DFT results

quartz-type GeO$_{2}$ was studied in PW91, where its ΔE$_{f}$ equals -1.45 eV/atom. In experiments on it, the formation enthalpy is -550 kJ/mol (298 K, thermochemical tables).
Within WC, Ti2Rh3Co3 [P-4m2] (remark: doubtful: it includes the strain energy of another functional's geometry) is found to have a ΔE$_{f}$ of -0.43 eV/atom.
Within DFT-PBEsol, L12 AuCu$_{3}$(111) (slab thickness = 6.4 Å) is found to have an E$_{vac}$ − E$_{F}$ of 4.99 eV.
Si substituting for Ga (site 2 of 2) in GaAlAs2 [Cm] (1 in 9) was studied in r²SCAN+rVV10, where its theoretical width of the largest electronic gap close to E$_{F}$ equals 1.628 eV and its theoretical ε(lowest unoccupied) − ε(highest occupied) equals 0.000 eV.
2H-SZn(10$\bar{1}$0) (slab thickness = 13.1 Å) was studied in DFT-PBE, where its IP equals 5.94 eV. Measurements on SZn (phase not stated) find an ionisation energy of 7.5 eV (photothreshold).
The (10-10) surface of V2AlC MAX phase [P63/mmc] (12.6 Å film) was studied in DFT-PBE, where its average DOS within approximately ±0.2 eV of the Fermi level equals 0.751 states/eV per atom.
Oxygen replacing nitrogen (site 2 of 2) in CN$_{3}$Ti$_{4}$ [Pmmm] (8.33% O-doped) was studied in DFT-PBEsol, where its unit-cell edge length a equals 2.991 Å, its b equals 4.225 Å, its lattice parameter c equals 5.991 Å, its average of the 6 shortest interatomic distances from the doping site equals 2.192 Å and its volume change per atom equals 0.286 %.
Within DFT-PBEsol, VMoC [I-4m2] is found to have a minimum optical phonon frequency ω$_{min}$ at the Γ point (imaginary modes negative) of 155.8 cm⁻¹.
Ga substituting for Ge in Ba2ZnGe2O7 [P-421m] (1 in 4) was studied in DFT-r2SCAN, where its net magnetic moment of the simulation cell (spin only) equals 1 Bohr magnetons and its maximum local spin moment equals 0.189 Bohr magnetons.
Ge$_{3}$N$_{8}$Sn$_{3}$ [P$\bar{6}$] was studied in PET-OMat-S+D3(BJ) (machine-learned potential), where its mean atomic volume equals 14.2 Å^3/atom.
Mg$_{3}$Sn(0001) [P6$_{3}$/mmc] (slab thickness = 12.8 Å) was studied in DFT (LDA), where its average DOS within approximately ±0.2 eV of the Fermi level equals 0.405 states/eV per atom.
Within SevenNet-0 (machine-learned potential), TiWGe2Si2 [F222] is found to have a Hill-averaged shear modulus G$_{H}$ of 56.27 GPa, an isotropic Young's modulus in the Voigt–Reuss–Hill (VRH) scheme of 151.9 GPa, a VRH Poisson's ratio of 0.349, a longitudinal sound velocity v$_{l}$ (polycrystalline) of 5.472 km s⁻¹, a polycrystalline shear wave velocity of 2.632 km s⁻¹ and a Debye temperature from elastic constants of 359.1 K.
Within MS2, a neutral tin antisite on the sulfur site (next to 2 Sn and 1 Zr) in S$_{4}$SnZr [Imma] (24-atom simulation cell, with respect to the elemental phases) (remark: doubtful: it includes the strain energy of another functional's geometry) is found to have an E$_{form}$ of 0.58 eV.
Within DFT-PBE, CuP$_{2}$Sn(110) [I$\bar{4}$2d] (slab thickness = 7.9 Å) is found to have a γ$_{surf}$ of 0.69 J/m2.
Within vdW-DF-cx, the (001) surface of MnP-type WP [Pnma] (12.5 Å film) (remark: doubtful: it includes the strain energy of another functional's geometry) is found to have a γ$_{surf}$ of 2.67 J/m2.
Within DFT-PBE, Mo$_{3}$W(0001) [R$\bar{3}$m] (slab thickness = 5.5 Å) is found to have an average DOS within approximately ±0.2 eV of the Fermi level of 1.126 states/eV per atom.